DFT results

[GGA-PBEsol] HfVN2 (space group P-6m2), -1.2% biaxial strain in the (0001) plane (remark: without LO-TO splitting): highest-frequency Γ mode without LO–TO splitting = 685 cm⁻¹
[GGA-PBEsol] TiHf₂VO₈ (space group No. 3), same cell size and shape as TiHf₂NbO₈: mean nearest-neighbour distance = 1.971 Å, mean distance d_avg of the 6 nearest atoms from the V site = 1.969 Å
[r²SCAN] HgMg₃S₂Se₂ (space group No. 25): CBM effective mass = 0.23 m0
[PBE+U] Ag2VF5 (space group C2/c): net magnetization = 0.00 μ_B/atom
[LDA] Zr4WC5 (space group R-3m): density of states within about 0.2 eV of the Fermi energy = 0.245 states/eV per atom
[GGA-PBEsol] beta-quartz SiO₂, uniaxial [11̄00] strain of -1.2%: calculated lowest direct bandgap = 5.695 eV [observed: unstrained SiO2 (P42/mnm): optical gap 8.75 eV (single crystal, 290 K, optical absorption threshold)]
[GGA-PBEsol] ZrVN2 (space group P4/mmm), at 2.5 GPa: mean atomic volume = 10.3 A^3/atom
[GGA-PBEsol] Pt2PdNiSi4 (space group Pm), +1% biaxial strain in the (100) plane: mean atomic volume = 14.2 A^3/atom
[LDA] 2H-WTe₂: calculated VBM–CBM gap = 0.76 eV [observed: WTe2 (1T' monolayer, Pmn21): band gap 0.06 eV (monolayer, film, doped, ARPES)]
[GGA-PBE] Sr₃NbZr₂O₉ (space group No. 123): density = 5.329 g/cm3, mean nearest-neighbour distance = 2.228 Å, lattice parameter along the a axis = 4.135 Å, c = 12.43 Å, mean distance d_avg of the 6 nearest atoms from the Zr site = 2.079 Å
[LDA] Li₇Au₂N₃ (space group No. 166) (remark: doubtful: the gap is so narrow that the bands may be crossed or inverted): calculated VBM–CBM gap = 0.02 eV
[mBJ] Ba₂ZrSnO₆ (space group No. 225) (remark: doubtful): hole effective mass (harmonic mean over directions) = 1.415 m0